Calculated properties

PET-OMat-S (machine-learned potential) run on PtHg₂ (Fm-3m, cubic) finished: B0 = 83 GPa
r2SCAN run on WIrO₄ (P-42₁m, tetragonal) finished: atomic volume = 11.1 A^3/atom
PBEsol run on PtSi (platinum silicide) (P6₃mc, hexagonal) finished: density of states within about 0.2 eV of the Fermi energy = 0.318 states/eV per atom, Fermi-surface average of vF = 9.364 10⁵ m/s, structural energy difference relative to the Pnma form = 377.1 meV/atom
PBEsol run on ordered Ga₀.₅Al₀.₅N (Pm, monoclinic), (100)-plane biaxial strain: +1.5% finished: strain energy per atom = 6.762 meV/atom, average in-plane stress (σxx + σyy)/2 (tensile > 0) = 7.996 GPa
PBE+D3(BJ) run on ordered MoS₀.₅Se₁.₅ (P-3m1, trigonal) finished: atomic volume = 19.1 A^3/atom
PBE run on YScSb₄ (Amm2, orthorhombic), (100)-plane biaxial strain: -3.6% finished: density of states within about 0.2 eV of the Fermi energy = 0.563 states/eV per atom
PBE run on zinc-blende BP (F-43m) finished: atomic volume = 11.8 A^3/atom [experimental value: volume = 11.77 Å³/atom (diffraction)]
PBE run on Sr₂ZrNbO₆ (P4/mmm, tetragonal) finished: density of states within about 0.2 eV of the Fermi energy = 0.215 states/eV per atom, Hill shear modulus = 81.62 GPa, aggregate Young's modulus Y (VRH) = 209.7 GPa, elastic constant C11 = 322.2 GPa, elastic constant C12 = 79.81 GPa, elastic constant C13 = 84.41 GPa
PBE run on FePtNi₆ (P4/mmm, tetragonal) finished: magnetic moment per atom = 0.87 Bohr magnetons per atom
PBEsol run on LiCoAs (P4/nmm, tetragonal) finished: atomic volume = 13.8 A^3/atom
PBE run on BaPbHf₂O₆ (I-42m, tetragonal) finished: formation energy = -2.97 eV atom⁻¹
SevenNet-0 (machine-learned potential) run on MgLaScO₄ (I4mm, tetragonal) finished: atomic volume = 12.6 A^3/atom
GFN1-xTB (tight binding) run on GeSi₅ (C2/m, monoclinic), (100)-plane biaxial strain: +2.4% finished: strain energy per atom = 10.84 meV/atom, average in-plane stress (σxx + σyy)/2 (tensile > 0) = 3.119 GPa
PET-MAD-S 1.6 (machine-learned potential) run on NiPtO₄, freestanding sheet, biaxial in-plane strain ε = +2% finished: strain energy per atom = 9.009 meV/atom, average in-plane stress σ2D (+ tensile, − compressive) = 2.782 N/m
PBE+D3(BJ) run on BiPSTe₂ (R3m, rhombohedral) (remark: without LO-TO splitting) finished: highest-frequency Γ mode without LO–TO splitting = 279 1/cm
SCAN run on TaReSe₃Te (P3m1, trigonal) finished: magnetic moment per atom = 0.00 Bohr magnetons per atom
PBE+rVV10L run on SnSSe, freestanding sheet, biaxial in-plane strain ε = +1.6% (remark: doubtful) finished: ionisation energy = 6.52 eV
PBE run on Hf2Zr3Se10 (C2/m) finished: minimum distance from Hf to its nearest neighbors = 2.660 Å, longest Hf bond length in the first coordination shell = 2.939 Å
PET-OMat-S (machine-learned potential) run on Pt₆SiGe₂ (P-6, hexagonal) finished: atomic volume = 15.6 A^3/atom
HSE03 run on LiVBr₄ (I4₁md, tetragonal) finished: magnetic moment per atom = 0.33 Bohr magnetons per atom
HSE06@PBE run on GaAl₂InO₆ (Cm, monoclinic) finished: calculated lowest direct bandgap = 3.859 eV
PET-OMat-S (machine-learned potential) run on NaBaZrBiO₆ (F-43m, cubic), (001)-plane biaxial strain: +0.5% finished: atomic volume = 15.1 A^3/atom
PET-MAD-S 1.6 (machine-learned potential) run on YInAl₂N₄ (Pmmm, orthorhombic) finished: atomic volume = 11.3 A^3/atom
GLLB-SC run on KSrCO₃F (P-6m2, hexagonal), (0001)-plane biaxial strain: -2% finished: electron effective mass = 0.65 m_0
WC run on SiIn (I-4m2, tetragonal) finished: formation energy = 0.37 eV atom⁻¹
PET-MAD-S 1.6 (machine-learned potential) run on In₂Ga₃AlSb₆ (P3m1, trigonal), (0001)-plane biaxial strain: +1% finished: atomic volume = 31.5 A^3/atom
PBE+D3(BJ) run on WZrS₄ (P-6m2, hexagonal) (remark: without LO-TO splitting) finished: highest-frequency Γ mode without LO–TO splitting = 408 1/cm
PBE run on rutile niobium dioxide, under 8 GPa pressure finished: density of states within about 0.2 eV of the Fermi energy = 0.510 states/eV per atom
PW91 run on AlBN₂ (P3m1, trigonal) finished: calculated lowest direct bandgap = 5.073 eV
GFN1-xTB (tight binding) run on B6N5Sb (Cm) finished: density of states within about 0.4 eV of the Fermi energy = 0.084 states/eV per atom
PBE run on FeAl (Pm-3m) finished: magnetic moment per atom = 0.36 Bohr magnetons per atom
CHGNet 0.3.0 (machine-learned potential) run on BaSrNiO₃ (Imm2, orthorhombic) finished: B0 = 74 GPa